DFT results

crystal	symmetry	system	functional	remark	result	measured
Ba₃SrZr₂O₈	Amm2, No. 38	uniaxial strain ∥ [001]: -1.5%	PBE	doubtful	hole eff. mass (directional harmonic avg.) 1.606 m₀	-
IrNiSi₂	Pmc2₁, No. 26	-	PET-OMat-S (machine-learned potential)	-	atomic volume 13.3 A^3/atom	-
monoclinic ZrO2	P21/c	+2% uniaxial strain along [001]	PBEsol	-	energy difference ΔE with respect to the unstrained lattice 2.500 meV per atom; uniaxial normal stress (compression negative) 3.915 GPa	-
In₈P₃As₅	Pm, No. 6	Pm-ordered, unlike-pair fraction 46%	r2SCAN	-	a-axis lattice constant 7.384 Å; b 4.266 Å; c 14.15 Å; theoretical density 5.245 g/cm^3; average distance from each atom to its closest neighbor 2.590 Å; conventional unit-cell parameter β 100.1 degrees	-
RbH₈InN₄	P4/n, No. 85	biaxial ε∥ = +1.5%, (001) plane	PBEsol	-	strain component in the direction normal to (001) -1.171 %	-
double perovskite Ba₂YTaO₆	Fm3̄m, No. 225	uniaxial strain ∥ [110]: +1%	HSE06@PBE	-	theoretical minimum direct band gap 5.099 eV	unstrained Ba2YTaO6 (Fm-3m): band gap 4.6 eV (powder, diffuse reflectance)
AlBN₂	R3m, No. 160	-	LDA	-	formation enthalpy -1.23 eV per atom	-
PbGePBr	Pmn2₁, No. 31	biaxial ε∥ = -1%, (010) plane	LDA	-	theoretical minimum direct band gap 0.953 eV	-
CSi₂N₄	P2₁/m, No. 11	[010] axis strained by +2%, remaining dimensions unchanged	PBEsol	-	energy difference ΔE with respect to the unstrained lattice 5.578 meV per atom; uniaxial normal stress (compression negative) 9.674 GPa	-
BTaC₂	R3m, No. 160	-	PBE	-	formation enthalpy 0.52 eV per atom	-
ScAsSe₂Te	-	atomically thin sheet	HSEsol	doubtful	ionization energy 4.79 eV	-
Zn₂PCl	P3m1, No. 156	biaxial ε∥ = +1%, (0001) plane	PBEsol+D3(BJ)	-	atomic volume 20.8 A^3/atom	-
RuCoAl2	P4/mmm	+4.5% shear strain between [110] and [001]	MACE-MPA-0 (machine-learned potential)	-	lowest zone-centre optic mode frequency (negative when imaginary) 164.8 1/cm	-
defect chalcopyrite CdIn2Te4	I-4	-	HSE06	-	theoretical minimum direct band gap 1.555 eV	smallest direct gap 1.25 eV (293 K, unpolarized, optical absorption)
HfAl2	Fd-3m	-	PBEsol	-	formation enthalpy -0.45 eV per atom	-
Co3Pd	Imm2	-1% uniaxial strain along [100]	r2SCAN	-	average DOS within approximately ±0.2 eV of the Fermi level 0.797 states/eV per atom; average Fermi velocity 3.681 10⁵ m/s; DOS spin polarization near EF -69.23 %; largest on-site spin moment 1.927 μ_B	-
CSi₃	R3m, No. 160	biaxial ε∥ = -1.2%, (0001) plane	optB86b-vdW	-	average DOS within approximately ±0.2 eV of the Fermi level 0.204 states/eV per atom; average Fermi velocity 7.148 10⁵ m/s	-
WS2	-	sheet, +1% biaxial strain in its plane	PBEsol	-	energy difference ΔE with respect to the unstrained lattice 3.052 meV per atom; avg. in-plane σ2D (tension > 0) 1.723 N/m	-
Ba₂SnTiO₆	P4/mmm, No. 123	at a pressure of 3 GPa	LAK	-	theoretical minimum direct band gap 3.498 eV	-
KNaFeF₄	Fmm2, No. 42	-	MACE-MPA-0 (machine-learned potential)	-	atomic volume 16.0 A^3/atom	-
IrCu₃	Fm3̄m, No. 225	fixed CoCu₃ cell	r2SCAN	-	theoretical Eg 0.00 eV	-
rhombohedral BiFeO3	R3c	-	WC	-	hole eff. mass (directional harmonic avg.) 2.746 m₀; largest on-site spin moment 3.563 μ_B	ordered moment 3.8 μB (for Fe, approximate)
PdNi	Pmmn, No. 59	opposite spins on successive (110) layers	PBE	-	total magnetic moment per atom 0.00 μ_B/atom	-
GaAlBi2	P3m1	+1% biaxial strain in the (0001) plane	PET-OMAD-S (machine-learned potential)	-	energy difference ΔE with respect to the unstrained lattice 1.749 meV per atom; ⟨σ∥⟩ (tension positive) 0.848 GPa	-